* W₃BC₃ (space group Imm2, No. 44): PET-OMat-S (machine-learned potential) (remark: without LO-TO splitting) maximum zone-center phonon frequency (no LO-TO splitting) 1159 cm-1
* WMoS₄ (space group P-6m2, No. 187), 50% unlike-species pairs, P-6m2 ordering: PET-OMAD-S (machine-learned potential) (remark: doubtful: it includes the strain energy of another functional's geometry) formation energy per atom -0.95 eV/atom
* MgCoIrSn (space group F-43m, No. 216), biaxial ε_∥ = +3%, (110) plane: revTPSS magnetic moment 0.15 μ_B/atom
* BaSrHf₂O₆ (space group Fm-3m, No. 225): SevenNet-l3i5 (machine-learned potential) polycrystalline longitudinal sound velocity 6.132 km s⁻¹, transverse wave speed c_T in a polycrystalline solid 3.554 km s⁻¹, elastic Debye temperature θ_D 481.3 K
* krypton (space group Fm-3m, No. 225): r2SCAN+D3(BJ) volume per atom 46.3 A^3/atom
* FeSi-type chromium monogermanide: DFT-r2SCAN magnetic moment 0.98 μ_B/atom
* Sc₃Cu₂Ag₃ (space group P-62m, No. 189): SevenNet-l3i5 (machine-learned potential) bulk modulus K 80 GPa
* Sn₂SeTe, two-dimensional structure, in-plane strain: +2%, biaxial: LAK (remark: doubtful: it relaxed to a cell whose proportions differ from the given one's by over 8%) CBM effective mass 0.24 m₀
* potassium ytterbium selenide (space group P6₃/mmc, No. 194): HSE06+BSE lowest direct exciton binding energy 0.451 eV, BSE refractive index at 589 nm 2.624
* CaIn₂PbCl₆ (space group R3, No. 146): DFT-HSE06 unit-cell edge length a 7.690 angstrom, c-axis length 19.25 angstrom, mass density 3.485 g/cm3, mean distance to the closest neighbouring atom 2.852 angstrom
* CrCdO₂ (space group R-3m, No. 166): TM (remark: doubtful: it includes the strain energy of another functional's geometry) formation energy per atom -1.54 eV/atom
* CuGaClBr₃ (space group P1, No. 1): DFT-PBEsol total (electronic + ionic) dielectric constant 5.6
* RnF₃ (space group P2₁/c, No. 14), at the lattice parameters of XeF₃: HISS+SOC theoretical minimum direct band gap 3.624 eV
* Ni3P-type Ta₃Ge: DFT-PBEsol DOS within ~0.4 eV of E_F 0.656 states/eV per atom
* TiAuGa (space group P-6m2, No. 187): DFT-PBEsol elastic Debye temperature θ_D 323.7 K
* PtS₂O₈ (space group C2/m, No. 12): r2SCAN+rVV10 (remark: doubtful: two programs disagree under rev-vdW-DF2) length of lattice vector b 6.494 angstrom
* PbTi₂SnO₆ (space group Fm-3m, No. 225): DFT-PBEsol formation energy per atom -2.34 eV/atom
* PbSrSTe (space group R3m, No. 160): DFT-PBEsol harmonic average of the effective mass of holes over crystal directions 0.447 m₀, G_Hill 24.80 GPa, Hill-averaged Young's modulus 62.98 GPa, C11 76.02 GPa, C12 25.94 GPa
* ZnO (space group P3m1): DFT-PBEsol volume per atom 11.9 A^3/atom [experiment: ZnO (P63mc): volume = 11.90 Å³/atom (293 K, diffraction)]
* LaLiCu2Ni2 (space group P-3m1): N12 volume per atom 15.4 A^3/atom
* OsO4 (space group I-42m): HSE06+D3 unit-cell edge length a 4.676 angstrom, c-axis length 8.107 angstrom, mass density 4.762 g/cm3, mean distance to the closest neighbouring atom 1.701 angstrom, minimum first-shell distance around O 1.701 angstrom, longest O bond length in the first coordination shell 1.701 angstrom [experiment: OsO4 (monoclinic, C2/c): density = 4.906 g/cm³ (295 K)]
* Ta3Cr2Mo4 (space group P-3m1): SevenNet-l3i5 (machine-learned potential) volume per atom 15.8 A^3/atom
* CsIBr (space group C2/m, No. 12), 50% unlike-species pairs, C2/m ordering: DFT-PBEsol volume per atom 49.1 A^3/atom
* CsNpAgS3 (space group Cmcm), +3.6% biaxial strain in the (001) plane, other dimensions held: DFT-PBEsol mean distance to the closest neighbouring atom 2.692 angstrom, minimum first-shell distance around Ag 2.447 angstrom, longest Ag bond length in the first coordination shell 2.545 angstrom